orthorhombic Cs$_{3}$PdPb$_{4}$ [Pmmn, no. 59]; r2SCAN meta-GGA; bulk modulus B$_{0}$: 13 GPa
ZrIBr [R3m]; r²SCAN+D4; bulk modulus B$_{0}$: 28 GPa
monoclinic CuCoF$_{8}$ [C2/c, no. 15]; r2SCAN meta-GGA; bulk modulus B$_{0}$: 26 GPa
cubic Fe$_{3}$CoBe$_{16}$Si$_{4}$ [P$\bar{4}$3m, no. 215]; r2SCAN meta-GGA; bulk modulus B$_{0}$: 180 GPa
TaNbIr6 [Fm-3m]; r2SCAN meta-GGA; bulk modulus B$_{0}$: 345 GPa
tetragonal Li$_{4}$IrO$_{4}$ [I4/m, no. 87]; r2SCAN meta-GGA; bulk modulus B$_{0}$: 66 GPa
tetragonal In$_{2}$MoO$_{6}$ [P4$_{2}$/mnm, no. 136]; r2SCAN meta-GGA; bulk modulus B$_{0}$: 189 GPa
cubic Fe$_{3}$Pt [Fm$\bar{3}$m, no. 225]; r2SCAN meta-GGA; bulk modulus B$_{0}$: 199 GPa
Mo2FeB2 [P4/mbm]; r2SCAN meta-GGA; bulk modulus B$_{0}$: 288 GPa
cubic CaSn$_{3}$ [Pm$\bar{3}$m, no. 221]; DFT (PBEsol); bulk modulus B$_{0}$: 51 GPa
trigonal AcMgAgSb$_{2}$ [P3m1, no. 156]; r²SCAN+rVV10; bulk modulus B$_{0}$: 55 GPa
triclinic Ca$_{4}$GeSi$_{4}$O$_{14}$·5H$_{2}$O [P1, no. 1]; r²SCAN+rVV10; bulk modulus B$_{0}$: 89 GPa
trigonal MgFe$_{2}$Ni$_{3}$Sb$_{3}$ [P3m1, no. 156]; r2SCAN meta-GGA; bulk modulus B$_{0}$: 112 GPa
orthorhombic ClO$_{2}$F [P2$_{1}$2$_{1}$2$_{1}$, no. 19]; r2SCAN meta-GGA; bulk modulus B$_{0}$: 7 GPa
monoclinic ordered Rb$_{0.5}$Li$_{0.5}$O [C2/m, no. 12]; r2SCAN meta-GGA; bulk modulus B$_{0}$: 44 GPa
monoclinic Co$_{2}$Pd$_{7}$Te$_{6}$ [C2, no. 5]; r2SCAN meta-GGA; bulk modulus B$_{0}$: 78 GPa
orthorhombic K$_{2}$Ba$_{3}$Ta$_{2}$Re$_{2}$O$_{13}$ [Cmcm, no. 63]; r2SCAN meta-GGA; bulk modulus B$_{0}$: 161 GPa
defect stannite ZnGa$_{2}$Se$_{4}$; r²SCAN+rVV10; bulk modulus B$_{0}$: 50 GPa; vs measured: bulk modulus = 47 GPa (defect stannite, powder, 300 K, high-pressure X-ray diffraction)
ZrO2 [Pa-3]; r2SCAN meta-GGA; bulk modulus B$_{0}$: 234 GPa; vs measured: ZrO2 (P21/c): bulk modulus = 187 GPa (single crystal, average of single-crystal elastic constants from Brillouin scattering)
tetragonal Ni$_{2}$MoO$_{5}$ [I4$_{1}$/amd, no. 141]; r2SCAN meta-GGA; bulk modulus B$_{0}$: 130 GPa
tetragonal Nb$_{2}$VO$_{3}$ [P4/mmm, no. 123]; r2SCAN meta-GGA; bulk modulus B$_{0}$: 242 GPa
monoclinic Ni$_{2}$Al$_{5}$ [C2/c, no. 15]; r2SCAN meta-GGA; bulk modulus B$_{0}$: 120 GPa
tetragonal BaYCuFeO$_{5}$ [P4/nmm, no. 129]; r²SCAN+U; bulk modulus B$_{0}$: 134 GPa
hexagonal TiVSi$_{4}$ [P6$_{4}$22, no. 181]; r2SCAN meta-GGA; bulk modulus B$_{0}$: 169 GPa
tetragonal Co$_{2}$NiCuBe$_{3}$ [I4mm, no. 107]; r2SCAN meta-GGA; bulk modulus B$_{0}$: 175 GPa
hexagonal Ti$_{3}$CrAl$_{2}$N$_{2}$ [P6$_{3}$/mmc, no. 194]; r2SCAN meta-GGA; bulk modulus B$_{0}$: 153 GPa
trigonal SnSbTe [P$\bar{3}$m1, no. 164]; r²SCAN+rVV10; bulk modulus B$_{0}$: 28 GPa
orthorhombic Cs$_{2}$HgS$_{2}$ [Pbam, no. 55]; r²SCAN+rVV10; bulk modulus B$_{0}$: 18 GPa
trigonal La$_{2}$O$_{2}$Se [P$\bar{3}$m1, no. 164]; r²SCAN+rVV10; bulk modulus B$_{0}$: 101 GPa
tetragonal Ti$_{4}$Cr$_{2}$AlSn [P$\bar{4}$m2, no. 115]; DFT (PBEsol); bulk modulus B$_{0}$: 120 GPa
triclinic K$_{2}$Pt$_{3}$TiCl$_{12}$ [P$\bar{1}$, no. 2]; r2SCAN meta-GGA; bulk modulus B$_{0}$: 12 GPa
hexagonal LiGdCl$_{2}$ [P6$_{3}$/mmc, no. 194]; r2SCAN meta-GGA; bulk modulus B$_{0}$: 43 GPa